Calculations on CsI6LaTl2 in R3 with HSE06 yield an average volume per atom of 53.8 A^3/atom.

With PET-OMat-S (machine-learned potential), we obtain for CuAl2-type NiZr2 an average volume per atom of 18.5 A^3/atom. In experiments on NiZr2 (I4/mcm), the volume is 18.32 Å³/atom (diffraction).

Calculations on Ca3O4Zn in Cmmm with LDA yield an average volume per atom of 12.1 A^3/atom.

With HSEsol, we obtain for Ge5Sn in Imm2 (+1.5% biaxial strain in the (010) plane) an average volume per atom of 24.7 A^3/atom.

Calculations on AgCsPo in P4/nmm (+1% biaxial strain in the (001) plane) with r2SCAN+SOC yield an average volume per atom of 39.3 A^3/atom.

Calculations on LiSTeY in R-3m with r2SCAN yield an average volume per atom of 25.1 A^3/atom.

With OFR2, we obtain for Y3Si in Pm-3m an average volume per atom of 24.6 A^3/atom.

Calculations on LiNbOsSn in F-43m with r2SCAN yield an average volume per atom of 15.9 A^3/atom.

Calculations on CrSi2-type Ge2Ta (at 5 GPa) with HSE12s yield an average volume per atom of 15.5 A^3/atom. Experimentally, Ge2Ta (P6222) at ambient pressure has a volume of 15.79 Å³/atom (diffraction).

With vdW-DF-cx, we obtain for O2SSc2 in P-3m1 an average volume per atom of 13.4 A^3/atom. In experiments on O2SSc2 (P63/mmc), the volume is 13.43 Å³/atom (diffraction).

With HSE06+D3(BJ), we obtain for Pt3S5Te in Cm (-1.5% uniaxial strain along [010]) an average volume per atom of 18.3 A^3/atom.

With PET-MAD-S 1.6 (machine-learned potential), we obtain for ZrIn2Ga in I4/mmm (at 1 GPa) an average volume per atom of 20.2 A^3/atom.